Simulation summary

With PBEsol, Reuss's bound at 300 K, we obtain for RbKLiFeF6 in F-43m a Reuss lower bound on the bulk modulus at T = 300 K from GGA-PBEsol of 38.6 GPa. With PBEsol, Reuss's bound at 300 K, we obtain for Sc3TiCo4 in Im-3m a Reuss lower bound on the bulk modulus at T = 300 K from GGA-PBEsol of 133.1 GPa. Calculations on cadmium aluminum sulfide in Imma with PBEsol, Reuss's bound at 300 K yield a Reuss lower bound on the bulk modulus at T = 300 K from GGA-PBEsol of 29.2 GPa. In experiments on CdAl2S4 (tetragonal, I-4), the bulk modulus is 44.6 GPa. Calculations on Eu2Cu3Ag6In8 in R-3m with PBEsol, Reuss's bound at 300 K yield a Reuss lower bound on the bulk modulus at T = 300 K from GGA-PBEsol of 74.5 GPa. With PBEsol, Reuss's bound at 300 K, we obtain for Ni2RhIr2 in C2/m a Reuss lower bound on the bulk modulus at T = 300 K from GGA-PBEsol of 293.3 GPa. Calculations on NiZn2 in Cmcm with PBEsol, Reuss's bound at 300 K yield a Reuss lower bound on the bulk modulus at T = 300 K from GGA-PBEsol of 138.4 GPa. Calculations on tetragonal LaC2 in I4/mmm with PBEsol, Reuss's bound at 300 K yield a Reuss lower bound on the bulk modulus at T = 300 K from GGA-PBEsol of 93.7 GPa. In experiments on LaC2 (I4/mmm), the bulk modulus is 76.3 GPa (tetragonal CaC2-type, 300 K, synchrotron powder XRD in diamond anvil cell). Calculations on KNa4Ca4(AsO4)4F in I-4 with PBEsol, Reuss's bound at 300 K yield a Reuss lower bound on the bulk modulus at T = 300 K from GGA-PBEsol of 59.6 GPa.